Calculated properties

- Ga5AlPSb5 (P1), neutral Al-on-Sb antisite (site 3 of 5), 24-atom cell, from the pure elements: PET-OMat-S (machine-learned potential) formation energy E_f 1.52 eV
- Ta6PdPt (Pm-3): LDA volume 16.5 A^3/atom
- (010)-oriented Sc6GeTe5 surface (C2/m), 18.3-Å-thick slab: PBEsol surface formation energy 0.71 J/m^2
- bcc gold: optB88-vdW (remark: doubtful) average DOS within approximately ±0.4 eV of the Fermi level 0.299 states/eV per atom
- ZrMoSi (Pnma), (100) surface, 13.9 Å film: HISS calculated bandgap energy 0.00 eV
- (11-20)-oriented Ce2O2S surface (P-3m1), 3.9-Å-thick slab: HSE06 (remark: doubtful: it includes the strain energy of another functional's geometry) surface formation energy 0.77 J/m^2
- (100)-oriented Sc5AsSe5 surface (C2/m), 5.7-Å-thick slab: HSE12s average DOS within approximately ±0.2 eV of the Fermi level 0.263 states/eV per atom
- MnMo5Ru2C4N4 (Cm), intermediate pair: r2SCAN+SOC average DOS within approximately ±0.4 eV of the Fermi level 0.488 states/eV per atom
- Al7P2As5 (I-4m2), Be substituting for Al (site 2 of 4), 1 in 14: BEEF-vdW (remark: doubtful: it includes the strain energy of another functional's geometry) ΔE_sub 1.50 eV
- Nb4ZnSi (P4/mcc), Al substituting for Si, 1 in 4: PBEsol ΔE_sub 1.53 eV
- Pd2Au4In3 (C2/c): PET-OMat-S (machine-learned potential) volume 18.7 A^3/atom
- CoGa4Al (I4/mcm): PBEsol average DOS within approximately ±0.4 eV of the Fermi level 0.404 states/eV per atom
- FeOs2RuAl8 (Pm): r2SCAN average distance between Ru and its 10 nearest neighbours 2.635 Å, average distance between Fe and its 10 nearest neighbours 2.599 Å
- FeCoPd2Ni5 (Cm): PBEsol incompressibility 216 GPa
- K2Mn3S4 (P2/c), point defect V_K× (site 2 of 2), supercell of 36 atoms: r2SCAN+rVV10 (remark: not the ground state) total magnetic moment per cell 59 μ_B, largest local spin magnetic moment μ_spin 4.339 μ_B
- ordered Hf0.5Ti0.5PtSe4 (C2): PET-OMAD-S+D3(BJ) (machine-learned potential) E_f -0.73 eV per atom
- GaAlS3 (Pnma), point defect Al_Ga×, 40-atom supercell, referenced to the pure elements: HSE06 (remark: doubtful: it includes the strain energy of another functional's geometry) formation energy E_f -1.03 eV
- ordered In0.5Al0.5B2N3 (P3m1), point defect Ge_B (site 1 of 4), doped with 25% germanium: PBEsol (remark: doubtful: the cell isn't fully relaxed) calculated HOMO-LUMO gap 0.000 eV
- Pb7SnS8 (I4/mmm), In substituting for Pb (site 1 of 2), 1 in 14: PET-OMAD-S (machine-learned potential) ΔE_sub 0.32 eV
- (001)-oriented Tl2RuCl2Br4 surface (C2/m), 11.7-Å-thick slab: HSE06 largest local spin magnetic moment μ_spin 1.510 μ_B
- Cs2TlMnCl6 (Fm-3m): PET-OMat-S (machine-learned potential) incompressibility 18 GPa
- Zr2MoGe2 (P4/mbm): HSE06 calculated bandgap energy 0.00 eV
- zinc silicate phase II, point defect Ru_Zn, 1-in-16 replacement: HSE06 calculated max. energy gap near EF 2.159 eV, calculated HOMO-LUMO gap 2.159 eV [experiment: undoped Zn2SiO4 (willemite, R-3): band gap 5.4 eV]
- InGa6AsSb6 (P1), neutral As interstitial, 42-atom cell, from the pure elements: PBEsol+D3(BJ) (remark: doubtful: it includes the strain energy of another functional's geometry) formation energy E_f 1.63 eV
- ordered PbSnTe0.5S1.5 (P4/mmm): SevenNet-0 (machine-learned potential) GH 19.07 GPa, Young's modulus (Voigt–Reuss–Hill average) 50.34 GPa, elastic stiffness coefficient c11 101.0 GPa, elastic stiffness coefficient c12 17.43 GPa, elastic stiffness coefficient c13 20.45 GPa, elastic stiffness coefficient c33 101.2 GPa
- Ir2NiCu2Al3 (Cmm2), point defect Pd_Ni, 1-in-4 replacement: HSE06 (remark: doubtful: it includes the strain energy of another functional's geometry) ΔE_sub -0.46 eV
- MgY3Zn4 (R-3m), point defect Y_Mg×, 32-atom supercell, referenced to the pure elements: r2SCAN formation energy E_f -0.13 eV
- (110)-oriented V2Au3 surface (P4/nmm), 9.3-Å-thick slab: PBEsol (remark: not the ground state; doubtful: the cells may be in different spin or electronic states, so their differences needn't come from the stated change) magnetic moment 0.40 μB/atom
- Co3B2O6 (Pnnm), point defect In_Co (site 2 of 2), 1-in-12 replacement: r2SCAN (remark: not the ground state) lattice parameter a 4.535 Å, b 5.482 Å, length of lattice vector c 8.477 Å, mean dopant-site bond length (CN = 6) 2.163 Å, change in cell volume per atom 1.833 %
- polonium dioxide (PoO2) (Fm-3m): PBEsol volume 13.5 A^3/atom [experiment: volume 14.93 Å³/atom (diffraction)]
- NpSe3 (P21/m): rVV10 average DOS within approximately ±0.2 eV of the Fermi level 0.696 states/eV per atom, spin polarisation near the Fermi level 99.99 %, largest local spin magnetic moment μ_spin 3.124 μ_B
- ordered AlP0.5As0.25Sb0.25 (I-4), point defect As_Sb×, supercell of 40 atoms: r2SCAN calculated max. energy gap near EF 1.586 eV, calculated HOMO-LUMO gap 1.586 eV